Calculated properties

AuCu5Zn2 (space group Pbam), Pt substituting for Au, 1 in 4
functional: SevenNet-l3i5 (machine-learned potential)
substitution energy E_sub: -0.68 eV

Co3Ga2Ge (space group Cmmm), Si-for-Ge substitution, sublattice concentration 1/4
functional: optPBE-vdW
density of states within about 0.4 eV of the Fermi energy: 0.564 states/eV per atom
spin polarization P close to the Fermi level: 15.95 %
net spin magnetization integrated over the cell: 5.785 Bohr magnetons
maximum spin magnetic moment on a single atom: 0.549 Bohr magnetons

(110)-oriented In2AsSb surface (space group Pmc2_1), 3.9-Å-thick slab
functional: HSE
IP: 5.33 eV

NbPt3Ni8 (space group P3m1), neutral missing Ni atom (site 1 of 4), 36-atom supercell
functional: r²SCAN
average displacement of first-nearest-neighbor atoms away from the defect site: -0.118 Å
maximum host-atom displacement: 0.146 Å

Sc2Co2Si (space group Immm), (100) surface, 5.6 Å film
functional: r²SCAN
density of states within about 0.2 eV of the Fermi energy: 0.790 states/eV per atom

La2PdCu3As4 (space group C222), Au-for-Cu substitution (4-fold site), sublattice concentration 1/9
functional: GGA-PBEsol
substitution energy E_sub: 0.12 eV

Cd5S4Se (space group Cm), neutral missing Cd atom (site 5 of 5), 30-atom supercell, referenced to the pure elements
functional: r²SCAN
formation energy E_f: 3.86 eV

ZrS2Br2 (space group P-1)
functional: rev-vdW-DF2
calculated smallest valence-to-conduction band gap at the same k-point: 1.384 eV

Ca2TeO5 (space group C2/c), neutral Te antisite on the Ca site, 32-atom supercell
functional: r²SCAN
average displacement of first-nearest-neighbor atoms away from the defect site: 0.086 Å
maximum host-atom displacement: 0.328 Å

Si (space group C2/m), (100) surface, 12.0 Å film, hydrogen-capped
functional: PET-MAD-S 1.6 (machine-learned potential)
γ (relative to bulk and molecular H2): 0.110 J/m²

Ga7FeN (space group I4mm)
functional: GGA-PBEsol
crystallographic density Dx: 6.666 g/cc
mean NN distance: 2.252 Å
lattice parameter a: 6.772 Å
length of lattice vector c: 6.061 Å
mean nearest-neighbour distance of Fe: 1.870 Å
mean nearest-neighbour distance of Ga: 2.362 Å

Ru4Au5 (space group I4/mmm)
functional: GGA-PBEsol
density of states within about 0.4 eV of the Fermi energy: 1.057 states/eV per atom

TaNb2CN2 (space group P-6m2), Zr substituting for Nb (next to 3 C and 3 N), 1 in 16
functional: PET-MAD-S 1.6 (machine-learned potential)
substitution energy E_sub: -0.72 eV

(11-20)-oriented MoRuGe surface (space group P-6m2), 10.5-Å-thick slab
functional: rev-vdW-DF2
workfunction: 4.79 eV

WCu4 (space group Pm), neutral Cu-on-W antisite (14-fold site), 30-atom cell, Cu-rich
functional: HSE
remark: doubtful: it includes the strain energy of another functional's geometry
formation energy E_f: 0.86 eV

Fr3As (space group P6_3/mmc), neutral interstitial O, 24-atom supercell, referenced to the pure elements
functional: GGA-PBEsol
formation energy E_f: -1.72 eV

AuAsO3 (space group C2/m)
functional: r²SCAN+rVV10
remark: doubtful: it includes the strain energy of another functional's geometry
formation energy per atom: -0.91 eV per atom

rock-salt TiC (space group Fm-3m), Re substituting for Ti, 1 in 16
functional: HSE
density of states within about 0.4 eV of the Fermi energy: 0.207 states/eV per atom

rock-salt lead polonide
functional: r²SCAN
average volume per atom: 37.0 Å3/atom
measured: volume = 35.77 Å³/atom (diffraction)

Cd2ZnS3 (space group P63mc), (10-10) surface, 3.5 Å film
functional: HSE12
calculated smallest valence-to-conduction band gap at the same k-point: 3.471 eV

Zr2BiO2 (space group I4/mmm), neutral Zr antisite on the Bi site, 25-atom supercell, referenced to the pure elements
functional: PET-OMat-S (machine-learned potential)
formation energy E_f: 1.98 eV

Y2Cu3Zn4Al (space group P-4m2)
functional: r²SCAN+SOC
density of states within about 0.4 eV of the Fermi energy: 0.512 states/eV per atom

HgIn2PbCl4 (space group C2/m)
functional: PET-OMat-S+D3(BJ) (machine-learned potential)
Voigt–Reuss–Hill shear modulus: 7.94 GPa
VRH-averaged elastic modulus E: 20.93 GPa
Poisson's ratio (Voigt–Reuss–Hill average): 0.318
longitudinal wave speed cL in a polycrystal: 2.329 km s⁻¹
transverse wave speed cT in a polycrystalline solid: 1.202 km s⁻¹
Debye temperature from elastic constants: 129.8 K

TaRh3, film, in (0001) orientation,, thickness ≈ 11 Å
functional: r²SCAN
workfunction: 4.93 eV

(100)-oriented BaMn2Bi2 surface (space group I4/mmm), 4.5-Å-thick slab
functional: HSE12
remark: not the ground state
magnetic moment: 1.99 μB per atom

Cs2CuAuI6 (space group I4/mmm)
functional: GGA-PBEsol
stiffness matrix element C13: 4.51 GPa
stiffness matrix element C33: 26.80 GPa
stiffness matrix element C44: 3.48 GPa
Poisson's ratio (Voigt–Reuss–Hill average): 0.298
longitudinal wave speed cL in a polycrystal: 1.981 km s⁻¹
transverse wave speed cT in a polycrystalline solid: 1.063 km s⁻¹

(101)-oriented Ti2IrGe2 surface (space group P4/mnc), 9.6-Å-thick slab
functional: LDA
density of states within about 0.2 eV of the Fermi energy: 0.647 states/eV per atom

stishovite (silicon dioxide) (space group P4_2/mnm), (110) facet, 8.9-Å-thick slab
functional: GGA-PBEsol
conduction band minimum below the vacuum level: 4.30 eV
measured: SiO2 (phase not stated): electron affinity = 0.9 eV

B4PAs2Sb (space group Cm), neutral missing B atom (next to 1 As, 2 P and 1 Sb), 48-atom supercell
functional: r²SCAN
average displacement of first-nearest-neighbor atoms away from the defect site: -0.041 Å
maximum host-atom displacement: 0.371 Å

(11-20)-oriented Cu3Sn surface (space group P6_3/mmc), 13.7-Å-thick slab
functional: BEEF-vdW
density of states within about 0.2 eV of the Fermi energy: 0.331 states/eV per atom

SrScSb (space group I4/mmm)
functional: r²SCAN+rVV10
density of states within about 0.4 eV of the Fermi energy: 1.016 states/eV per atom

AsSeCl (space group C2/m), sheet, 1 layer
functional: EV93
IP: 5.64 eV